trigonal CdF2 (P3121) / HSE06@PBE / theoretical direct band gap 4.310 eV [observed: CdF2 (Fm-3m): smallest direct gap 8.7 eV]
monoclinic ordered ScGa0.5Al0.5O3 (Cm) / mBJ (remark: doubtful) / average electron effective mass 1.26 m₀
monoclinic BaCuB2O5 (C2) / DFT (PBE) / a-axis lattice constant 6.494 Å / length of lattice vector b 9.254 Å / lattice constant c 4.124 Å / volumetric mass density 4.081 g/cm³ / mean nearest-neighbour distance 1.587 Å / β (conventional cell) 96.69 degrees [observed: a = 6.485, b = 9.165, c = 3.971 Å (on the paper's own axes)]
AlB2-type NbB2 (P6/mmm) / optB86b-vdW / mean atomic volume 9.2 Å3/atom
cubic La2FeAlO6 (Fm-3m) / vdW-DF2 / net magnetic moment μ 0.50 μB per atom
trigonal AlBN2 (P3m1), -2.4% biaxial strain parallel to (0001) / DFT (PBE) / strain energy E_s 17.22 meV/atom / average in-plane stress (tensile positive) -14.27 GPa
Mg2Cu3O5 (R3m) / rSCAN / electronic DOS in a window of about ±0.2 eV centered on the Fermi energy 0.722 states/eV per atom
tetragonal RbI3 (I4/mmm) / DFT (PBEsol) / heat of formation -0.82 eV per atom [observed: RbI3 (Pnma): formation enthalpy -82.8 kcal/mol, or -0.898 eV/atom (298 K)]
trigonal Cs4Au6S5 (P31m), +4.5% equibiaxial strain in (0001), other strain components zero / DFT (PBEsol) / average electron effective mass 0.90 m₀
monoclinic ordered Si0.5Ge0.5 (C2/c) / MS2 / reciprocal of the direction-averaged inverse hole effective mass 0.192 m₀
rhombohedral ordered InGa0.5Al0.5O3 (R3), +2.4% equibiaxial strain in (0001), other strain components zero / HSE06@PBE / theoretical band gap E_g 3.12 eV
hexagonal GaB3N2P2 (P-6m2) / rev-vdW-DF2 / mean atomic volume 13.9 Å3/atom
Mg2CdZn2O5 (R3m), R3m order with 20% unlike pairs / PBEsol+D3 / theoretical band gap E_g 0.59 eV
AlNbAs2Br2, two-dimensional structure, both in-plane lattice constants changed by -1.6% / DFT-LDA / theoretical band gap E_g 0.33 eV
In2Al4N3Sb3 (P3m1), at 4 GPa / LAK / electronic DOS in a window of about ±0.4 eV centered on the Fermi energy 0.241 states/eV per atom
zinc-blende BP, uniaxial strain ∥ [111]: +1.5% / r2SCAN meta-GGA / strain energy E_s 3.406 meV/atom / tension-positive uniaxial stress 6.168 GPa
wurtzite GaAs (P63mc) / DFT (PBE) / frequency of the lowest Γ-point optical mode (negative values denote imaginary frequencies) 55.82 cm^-1
orthorhombic ordered W0.5Mo0.5N (Pmm2) / DFT-LDA / polycrystalline transverse sound velocity 3.720 km s⁻¹ / θ_D from elastic constants 578.0 K
monoclinic WTiO4 (C2/m) / MACE-MPA-0 (machine-learned potential) (remark: without LO-TO splitting) / top zone-centre optical mode 640 cm^-1
Ga2Al2N3P (Cm), +3.6% uniaxial strain along [010], other dimensions held / DFT (PBE) / electronic DOS in a window of about ±0.2 eV centered on the Fermi energy 0.012 states/eV per atom / strain energy E_s 12.43 meV/atom / tension-positive uniaxial stress 8.138 GPa
In4Ga2N3As3 (Cm) / revTPSS / electronic DOS in a window of about ±0.4 eV centered on the Fermi energy 0.133 states/eV per atom
orthorhombic ordered Hf0.25Ti0.75Si (Pmmm) / DFT (PBEsol) / heat of formation -0.58 eV per atom
trigonal ordered AlAs0.5Sb0.5 (P3m1), uniaxial strain ∥ [0001]: +2% / PBE+D3(BJ) / reciprocal of the direction-averaged inverse hole effective mass 0.219 m₀ / strain energy E_s 3.741 meV/atom / tension-positive uniaxial stress 2.321 GPa
CaCdSi2O6 (C2/c), on the lattice of CaZnSi2O6 / r2SCAN meta-GGA / total (electronic + ionic) dielectric constant 7.9
trigonal SnHf2CGe2 (P3m1) / rev-vdW-DF2 / electronic DOS in a window of about ±0.2 eV centered on the Fermi energy 0.512 states/eV per atom
tetragonal ordered Nb0.5Ta0.5C (P4/mmm) / r2SCAN meta-GGA / heat of formation -0.72 eV per atom
PbTe (Fm-3m) / DFT (PBEsol) / VRH shear modulus G 27.06 GPa / E_VRH 67.86 GPa / Poisson's ratio from the Hill-averaged bulk and shear moduli 0.254 / polycrystalline longitudinal sound velocity 3.155 km s⁻¹ / polycrystalline transverse sound velocity 1.812 km s⁻¹ [observed: shear modulus 22 GPa (cubic, 293 K, polycrystal average from single-crystal data), Young's modulus 54.1 GPa (300 K, from measured sound speeds, ultrasonic pulse-echo), Poisson's ratio 0.26, longitudinal speed of sound 2910 m/s (rock-salt, ultrasonic), transverse speed of sound 1610 m/s, or 1.61 km/s (300 K, ultrasonic pulse-echo)]
tetragonal MgSnGe2O4 (I4mm) / r2SCAN meta-GGA / average electron effective mass 0.60 m₀
tetragonal W2Al (P42/mnm) / r2SCAN meta-GGA / mean atomic volume 15.2 Å3/atom
cubic LiWO3 (Pm-3m) / r2SCAN meta-GGA / mean atomic volume 11.5 Å3/atom
rhombohedral Y3AlO6 (R3), uniaxial strain ∥ [11-20]: -3.6% / DFT (PBEsol) (remark: doubtful) / reciprocal of the direction-averaged inverse hole effective mass 2.155 m₀
trigonal ordered HfW0.5Mo1.5N3 (P3m1), under an applied pressure of 6 GPa / TPSS / theoretical band gap E_g 0.00 eV